{"compound": "cadmium mercury zinc sulfide (CdHg3ZnS5)", "space_group": "No. 160", "method": "evGW@r²SCAN", "theoretical electronic band gap [eV]": 0.85}
{"compound": "Ti2RhZn intermetallic", "space_group": "No. 225", "method": "HSE06", "theoretical electronic band gap [eV]": 0.00}
{"compound": "Nb10SnPb intermetallic", "space_group": "No. 12", "system": "under uniaxial strain of -2.25% in the [100] direction", "method": "PBEsol+DMFT", "theoretical electronic band gap [eV]": 0.00}
{"compound": "Hg2Cd2S3Se", "space_group": "No. 156", "method": "HISS", "theoretical electronic band gap [eV]": 1.30}
{"compound": "tin germanide (Sn2Ge3)", "space_group": "No. 166", "method": "HSE06", "remark": "doubtful", "theoretical electronic band gap [eV]": 0.21}
{"compound": "sulvanite-type copper vanadium telluride", "method": "SCAN", "theoretical electronic band gap [eV]": 0.76}
{"compound": "strontium bismuth fluoride (SrBiF5)", "space_group": "No. 15", "method": "HSE06", "theoretical electronic band gap [eV]": 6.01}
{"compound": "gallium aluminum nitride (GaAl3N4)", "space_group": "No. 115", "system": "(100) in-plane biaxial strain of +2%", "method": "evGW0@PBEsol", "theoretical electronic band gap [eV]": 4.51, "measured": "Al0.75Ga0.25N (alloy, wurtzite, P63mc): band gap 5.25 eV (film, 300 K, deep-UV photoluminescence)"}
{"compound": "Rb2CdSnBr6", "space_group": "R3", "method": "HSE06", "theoretical electronic band gap [eV]": 2.27}
{"compound": "La2Sn2S3OCl2", "space_group": "Pm", "method": "HSE06", "theoretical electronic band gap [eV]": 1.95}
{"compound": "SiGeBi2Se6", "space_group": "No. 157", "method": "r²SCAN+rVV10", "theoretical electronic band gap [eV]": 0.89}
{"compound": "Gd3GaO6", "space_group": "R3", "method": "r²SCAN", "theoretical electronic band gap [eV]": 4.26}
{"compound": "RbNa2BN2", "space_group": "No. 139", "system": "fixed KNa2BN2 cell", "method": "DD-r²SCANH", "theoretical electronic band gap [eV]": 4.92}
{"compound": "hafnium tantalum niobium carbide (HfTa2NbC4)", "space_group": "No. 47", "method": "GGA-PBEsol", "theoretical electronic band gap [eV]": 0.00}
{"compound": "gamma-Ge3N4", "space_group": "Fd-3m", "method": "LDA", "theoretical electronic band gap [eV]": 2.05}
{"compound": "cadmium zinc sulfide (CdZn2S3)", "space_group": "No. 119", "method": "DSH", "theoretical electronic band gap [eV]": 3.23}
{"compound": "yttrium gallium fluoride (YGaF6)", "space_group": "No. 225", "method": "RS-DDH", "theoretical electronic band gap [eV]": 12.08}
{"compound": "V4C3", "space_group": "C2/m", "method": "vdW-DF2", "theoretical electronic band gap [eV]": 0.00}
{"compound": "yttrium scandium indium nitride (YSc2InN4)", "space_group": "No. 99", "system": "(001) in-plane biaxial strain of +0.75%", "method": "PBE0", "theoretical electronic band gap [eV]": 2.19}
{"compound": "barium strontium oxide (BaSr3O4)", "space_group": "No. 221", "method": "HSE06", "theoretical electronic band gap [eV]": 3.92}
{"compound": "lanthanum zinc palladium oxide (La2ZnPdO6)", "space_group": "No. 148", "method": "HSE06", "theoretical electronic band gap [eV]": 3.17}
{"compound": "Ta3Pd2 intermetallic", "space_group": "No. 139", "method": "revTPSS", "theoretical electronic band gap [eV]": 0.00}
{"compound": "In3P2", "space_group": "P-3m1", "method": "r²SCAN", "theoretical electronic band gap [eV]": 0.00}
{"compound": "Zn4CdS2Te3", "space_group": "Cm", "method": "PBEsol+D3", "theoretical electronic band gap [eV]": 0.91}